crystal, symmetry, experiment, theory, remark, bulk modulus [GPa]
Sn3GeS4, "R3m, rhombohedral", -, DFT-PBEsol, -, 47
1T-TaTe2, "P-3m1, trigonal", -, rev-vdW-DF2, -, 37
CrFeB2, "Cmcm, orthorhombic", -, PET-OMat-S (machine-learned potential), -, 239
C7H6IN3O4S2, "P1, triclinic", -, rVV10, -, 21
Sn2SiSSe5, "P3m1, trigonal", -, rVV10, -, 36
FeCoPt5, "R3m, rhombohedral", -, PET-OMat-S (machine-learned potential), -, 192
MgZrZn, "P4/nmm, tetragonal", -, DFT-r2SCAN, -, 70
IrPt, I41/amd, "Ir0.5Pt0.5 (fcc solid solution, Fm-3m): bulk modulus = 321 GPa (300 K, synchrotron XRD in diamond anvil cell)", SevenNet-0 (machine-learned potential), -, 278
NbCo2Pt, "P4/mmm, tetragonal", -, DFT-r2SCAN, -, 245
Ga6O, "R-3m, rhombohedral", -, DFT-PBEsol, -, 58
BaSrSTe, "R3m, rhombohedral", -, DFT-PBEsol, -, 40
BaPtPb3, "I4mm, tetragonal", -, PET-OMat-S (machine-learned potential), -, 49
Nb5CoZn4, "P4/mmm, tetragonal", -, PET-OMat-S (machine-learned potential), -, 137
Sr3Ta2HfO9, "P-3m1, trigonal", -, DFT-HSE06, -, 192
Ta7Fe, "Im-3m, cubic", -, EAM (force field), -, 182
Ga2As2Se3Te3, P2/m, -, rVV10, -, 39
Ga7P2AsSb4, "R3m, rhombohedral", -, PET-OMAD-S (machine-learned potential), -, 57
Mo3Co2Ni, P-6m2, -, PET-OMat-S (machine-learned potential), doubtful: the cell is unstable against strain in DFT, 222
ZrAgAl, "P-62m, hexagonal", -, PET-OMAD-S (machine-learned potential), -, 118
MgHg4Se2Te3, "I-4m2, tetragonal", -, DFT-r2SCAN, -, 43
chalcopyrite BeCN2, -, -, MACE-MPA-0 (machine-learned potential), -, 285
Cu2HgIn2Se5, "Cm, monoclinic", -, DFT-PBEsol, -, 60
Cs2InBr5, "P4/mmm, tetragonal", -, DFT (LDA), -, 16
Cs2PdF6, "Fm-3m, cubic", -, DFT-r2SCAN, -, 19